Computed values

We ran GW (G0W0 from PBEsol) on C2Cl4S2 in #14 and found that its theoretical band gap is 5.0 eV.
We ran r²SCAN+rVV10 on Sc2TiO5 in #36 and found that its theoretical band gap is 3.7 eV.
When In2AlP2As in Cm (at 2 GPa) is calculated with DD-RSH-CAM, the theoretical band gap is 1.8 eV.
We ran r²SCAN+D3(BJ) on ScFBrI in #160 and found that its theoretical band gap is 1.9 eV.
We ran HSE06 on AlNbO4 in #65 (+3% [100] uniaxial strain, lateral dimensions fixed) and found that its theoretical band gap is 3.0 eV.
When NaPbSeCl in #160 is calculated with LDA, the theoretical band gap is 1.7 eV.
We ran r2SCAN on ordered Ga0.75Al0.25N in #156 ((0001) plane strained biaxially by +2.4%, remaining dimensions unchanged) and found that its theoretical band gap is 2.5 eV. As measured, Ga0.75Al0.25N (alloy, P63mc) has a band gap of 3.95 eV (film, 106 nm, 300 K, spectroscopic ellipsometry).
When YScIn2N4 in #139 (at 16 GPa) is calculated with r2SCAN, the theoretical band gap is 0.9 eV.
When Ag2CoSnS4 in #121 (under biaxial strain of +0.8% in the (100) plane) is calculated with r2SCAN, the theoretical band gap is 0.4 eV.
When SrSn4Se5 in Immm (-3% uniaxial strain along [010], other dimensions held) is calculated with HISS, the theoretical band gap is 0.4 eV.
When SrMgCuZn in #160 is calculated with HSE06, the theoretical band gap is 0.0 eV.
We ran rev-vdW-DF2 on LaPbO in #129 and found that its theoretical band gap is 0.0 eV.